{"formula": "Mg2Cu", "sg": "Fddd", "xc": "MACE-MPA-0 (a learned potential that was trained on PBE), at its own relaxed structure and not DFT's", "formation energy [eV per atom]": -0.11, "observed": "formation enthalpy -29.41 kJ/mol (calorimetry)"}
{"formula": "CsTbCdSe3", "sg": "Cmcm", "xc": "revPBE", "formation energy [eV per atom]": -1.35}
{"formula": "hcp Re", "sg": "P63/mmc", "xc": "r2SCAN+rVV10", "longitudinal elastic wave velocity [km s⁻¹]": 5.53, "shear wave velocity [km s⁻¹]": 2.95, "Debye temperature [K]": 401, "observed": "longitudinal speed of sound 5.3 km/s (polycrystal), transverse speed of sound 2.89 km/s (ultrasonic), Debye temperature 416 K (low temperature)"}
{"formula": "bcc Cr", "xc": "PBE0", "mean atomic volume [Å^3/atom]": 14.2, "observed": "volume 11.99 Å³/atom (diffraction)"}